## Mg₄Ga₈Sn₃SiN₁₆ (I4̄m2)
r²SCANh results
magnetization M: 0.00 Bohr magnetons per atom

## Zr₃N₂ (R3̄c)
r²SCAN+rVV10 results
shear modulus of elasticity: 125 GPa
modulus of elasticity: 313 GPa

## Pd2CdIn2 (P-3m1), (0001) surface
r2SCAN results
remark: on (0001), S next to In, H to Pd
r2SCAN activation energy for dissociation of adsorbed H₂S: 0.16 eV
r²SCAN transition state energy for dissociative chemisorption of H₂S: -0.037 eV
r2SCAN final-state (FS) energy of H₂S split into neighbouring adsorbates: -0.67 eV

## ErCu₄Be(0001) slab (R3m)
r2SCAN results
surface energy per unit area: 1.76 J/m2

## Cu₂GeTeS₂ (Imm2)
HSE06 results
computed Eg (direct): 1.22 eV
computed electronic band gap Eg with SOC included: 1.00 eV

## Ca₃EuTi₈F₄₀ (Cm)
PBE0 results
remark: the magnetic order is undecided
maximum local magnetic moment: 6.74 Bohr magnetons
magnetisation μ0M: 0.10 T

## V₄Ga₂N (I4₁/amd)
r²SCAN+rVV10 results
bulk modulus B0: 162 GPa

## Ta2Mn3Ir (P63/mmc)
r2SCAN results
formation energy per atom: -0.29 eV/atom

## LiSc₂O₃(110) slab (Cmmm)
r²SCAN+rVV10 results
surface energy per unit area: 1.55 J/m2

## Ca₅Si₃(102) slab (I4/mcm)
r2SCAN results
work function Φ: 2.97 eV

## Rh4SnSb (Pmc21)
r2SCAN results
cell volume per atom: 15.9 Å3/atom

## Rb₂ZrAs₂ (Ibam)
r2SCAN results
formation energy per atom: -0.87 eV/atom

## Ta7Co6 (R-3m), (0001) surface
r2SCAN results
surface energy per unit area: 2.72 J/m2

## Er₄Zr₃O₁₂ (P1̄), V_O center
the study of a defect in HSE06 (with r²SCAN's lattice and size correction) results
remark: 4f levels left out
HSE06 defect acceptor level above the VBM: 5.20 eV
HSE06 energy separation between the deepest anion vacancy level and the nearer band edge: 1.92 eV

## Pd₅B(111̄) slab (P2₁/c)
r2SCAN results
work function Φ: 4.58 eV

## MgGeP2 (I-42d), (110) surface
the study of adsorption in HSE06+D4 (starting from r²SCAN's structures) results
ΔE_ads of O (HSE06-D4): -0.22 eV
ΔE_ads of S (HSE06-D4): -0.77 eV
HSE06-D4 adsorption energy of O relative to that of S: 0.559 eV

## FeNiSb₄(010) slab (P2/m)
r2SCAN results
surface energy per unit area: 0.87 J/m2

## Co₂AlSi₂ (P3̄m1)
PBEsol results
bulk modulus B0: 193 GPa

## Fe₂ScSe₄ (P1̄)
r2SCAN results
ρ_calc: 5.19 g cm⁻³
E_hull (compound itself excluded from the hull): 96 meV/atom
E_coh per atom: 4.24 eV/atom

## Zr₁₀Ga₃Sb₃(101̄0) slab (P6̄2m)
learned potential, on a structure that it relaxed and DFT didn't results
adsorption energy of CO predicted by a machine-learned interatomic potential on its own optimized structure, with no DFT optimization: -2.15 eV

## monoclinic SFWO
r2SCAN results
formation energy per atom: -2.67 eV/atom

## ReAl₁₅C₈ (P3m1)
r2SCAN results
formation energy per atom: 0.07 eV/atom

## Ga2TeS (P3m1)
rev-vdW-DF2 results
ρ_calc: 3.92 g cm⁻³
E_hull (compound itself excluded from the hull): 184 meV/atom

## beta-V₄As₃
r2SCAN results
elongation of the Wulff shape: 1.11
equilibrium morphology flatness: 1.021
Wulff area fraction of the main facet family: 15 %
mean specific surface energy of the Wulff polyhedron: 1.42 J/m2
formation energy of a 5 nm nanoparticle: -0.453 eV/atom
sphericity of the Wulff shape: 0.94

## In₂SnBr₆(001) slab (P1̄)
r²SCAN+rVV10 results
valence band maximum below the vacuum level: 6.70 eV

## chalcopyrite CdGeP2 (I-42d), (110) surface
RPBE results
C adsorption energy (RPBE): 3.18 eV

## YTiO3F (C2/m)
HSE06 results
computed band gap: 5.27 eV

## MgHf₃N₄ (Pm3̄m)
r2SCAN results
shear modulus of elasticity: 191 GPa
modulus of elasticity: 460 GPa

## TiPtAl (P63/mmc), no spin
r2SCAN results
ρ_calc: 9.81 g cm⁻³
E_coh per atom: 5.63 eV/atom
Fermi-level density of states: 0.618 per eV per atom

## ScHf₂N₂ (Immm), dilute Ni impurity
r2SCAN results
dissolution energy of nickel: 1.33 eV
E_sol(Ni) at the solubility limit: 2.53 eV
Ni impurity relaxation volume Ω_rel: 10.6 Å3

## In₆Se₇ (P2₁/m)
r²SCAN+rVV10 results
cell volume per atom: 25.7 Å3/atom
measured: In6Se7 (P21): volume 25.55 Å³/atom (diffraction)

## Ti5Sn3O (P63/mcm), (10-11) surface
r2SCAN results
surface energy per unit area: 1.43 J/m2